- FeTaNbS6 (P1): r2SCAN+D3(BJ) volume 18.2 Å³/atom
- CoNi2 (P-3m1): EAM (force field) volume 11.0 Å³/atom
- Co2Ni2CuRu2 (Pm): SevenNet-0 (machine-learned potential) volume 11.9 Å³/atom
- ordered Cd0.25Hg0.75Te (I-42m): vdW-DF2 volume 40.6 Å³/atom
- Zr3Ti3CoSe2 (P-62m): vdW-DF3-opt1 volume 16.9 Å³/atom
- Cu2ZnGeTe4 (C2): SG4 volume 26.5 Å³/atom
- ordered TlCl0.6Br0.4 (C2/m): DFT-r2SCAN volume 34.8 Å³/atom
- SiSe (Cmc21): rVV10 volume 24.8 Å³/atom
- AgRh3Ni5 (Fmm2): PET-OMat-S (machine-learned potential) volume 12.8 Å³/atom
- MgAgPdZn (Pmmm): DFT-HSE06 (remark: doubtful: it relaxed to a cell whose proportions differ from the given one's by over 8%) volume 16.0 Å³/atom
- ZnMoO4 (C2/c): MACE-MPA-0 (machine-learned potential) volume 12.2 Å³/atom [measured: ZnMoO4 (P-1): volume = 14.27 Å³/atom (diffraction)]
- Hf3MnN (Cmcm): DFT-r2SCAN volume 15.5 Å³/atom
- ScRh6Ga5 (Cmmm): DFT-r2SCAN volume 13.9 Å³/atom
- SrHgO2 (R-3m): DFT-HSE06 volume 20.6 Å³/atom [measured: SrHgO2 (P3221): volume = 20.14 Å³/atom (diffraction)]
- Fe2Pd8Al (C2/m): PET-OMat-S (machine-learned potential) volume 14.7 Å³/atom
- BaTl2W2O8 (R-3m): DFT-HSE06 volume 18.9 Å³/atom
- VPd6Cu5 (Cmmm): DFT-r2SCAN volume 13.3 Å³/atom
- ordered Sn0.25Ge0.75C (Cm): DFT-r2SCAN volume 17.8 Å³/atom
- Sr3Ca3HfO8 (C2/m): MACE-MPA-0 (machine-learned potential) volume 16.3 Å³/atom
- BiSb3S2Se4 (Pm): HSE06+D3(BJ) volume 25.1 Å³/atom
- strontium orthostannate (Sr2SnO4) (Cmce): DFT-r2SCAN volume 14.9 Å³/atom
- Cu2Ag7 (P-31m): DFT-PBEsol volume 15.6 Å³/atom
- Cs4OBr2 (I4/mmm): DFT-HSE06 volume 44.1 Å³/atom
- Cu2RhTi2Al (I4/mmm): DFT-PBEsol volume 13.7 Å³/atom